DFT results

formula, space group, system, method, remark, result, experimental value
Li2AgBi, F-43m, -, PET-OMat-S (machine-learned potential), -, volume 20.1 Å³ per atom, volume = 19.10 Å³/atom (diffraction)
chalcopyrite AgAlSe2, -, -, DFT-PBEsol, -, electron effective mass 0.12 electron masses, -
Bi2SeTe2, -, 2D sheet, DFT (r2SCAN), doubtful: it includes the strain energy of another functional's geometry, formation energy -0.28 eV per atom, -
PtSe2, -, "sheet, two layers, parallel, Se over a deeper Se", PW91, -, electron affinity 4.66 eV, -
MnCoP4, "P2/m, monoclinic", -, SCAN, doubtful: it includes the strain energy of another functional's geometry, formation energy -0.47 eV per atom, -
ordered Cd0.5Zn0.5Se0.5Te0.5, "R3m, rhombohedral", -, DFT-PBEsol, doubtful: it includes the strain energy of another functional's geometry, formation energy -0.48 eV per atom, -
InS, -, "2D sheet, double layer, 180° relative rotation, S facing a hollow of the other layer", BLYP, -, electron affinity 4.53 eV, -
Nb2CN, "P-6m2, hexagonal", "(1,1) superlattice", WC, -, density of states within about 0.4 eV of the Fermi level 0.490 states/eV per atom, -
CdMgZn2Se2S2, P-42m, 2 + 2 superlattice, PET-MAD-S 1.6 (machine-learned potential), -, shear modulus (Hill average) 23.91 GPa; Young's modulus (Hill average) 63.35 GPa; elastic constant C11 78.40 GPa; elastic constant C12 49.76 GPa; elastic constant C13 50.89 GPa; elastic constant C33 82.54 GPa, -
In2Ga4AsPSb4, P3m1, 2 + 2 superlattice, PET-MAD-S 1.6 (machine-learned potential), -, volume 28.2 Å³ per atom, -
L10 NiFe, "P4/mmm, tetragonal", -, MS2, -, volume 11.0 Å³ per atom, volume = 11.49 Å³/atom (diffraction)
SnSb2Se2Te2, -, "sheet, two layers, turned 180°, Te over Se", HSE06@PBE, doubtful, ionization energy 4.98 eV, -
Ag2CuIn, Pmm2, -, DFT-PBE, -, density of states within about 0.4 eV of the Fermi level 0.294 states/eV per atom, -
YAl2Si2, P-3m1, -, PET-OMat-S (machine-learned potential), -, volume 20.1 Å³ per atom, volume = 20.06 Å³/atom (diffraction)
ZrSSe, -, 2D sheet, PBE+D3(BJ), -, lattice constant a 3.696 Å; mean distance to the nearest neighbour 2.600 Å; height between the outermost atoms 3.048 Å, -
GaSe, -, "2D sheet, double layer, 180° relative rotation, Se facing a hollow of the other layer", PBE+D3(BJ), -, ionization energy 5.45 eV, -
cubic CsPbCl3, Pm-3m, -, PET-OMat-S (machine-learned potential), -, volume 37.7 Å³ per atom, volume = 35.22 Å³/atom (diffraction)
TiMoSeS, "P3m1, trigonal", -, DFT-PBE, -, formation energy -0.70 eV per atom, -
defect chalcopyrite HgAl2S4, -, -, DFT-PBE, doubtful, hole mass (harmonic mean over directions) 0.532 m_e, -
Zr2HfTaGe4, "Pmmm, orthorhombic", "(1,1) superlattice", PET-MAD-S 1.6 (machine-learned potential), -, formation energy -0.41 eV per atom, -
ordered Mo0.5W0.5GeSi, "P4mm, tetragonal", "(1,1) superlattice", DFT (LDA), -, density of states within about 0.4 eV of the Fermi level 0.186 states/eV per atom, -
SnPbSeTe, "P2/m, monoclinic", "(1,1) superlattice", DFT-PBEsol, -, calculated band gap 0.00 eV, -
HgZnSe2, R3m, -, MACE-MPA-0 (machine-learned potential), -, volume 27.2 Å³ per atom, -
ZrS2, -, sheet, DFT (LDA), -, electron affinity 5.59 eV, -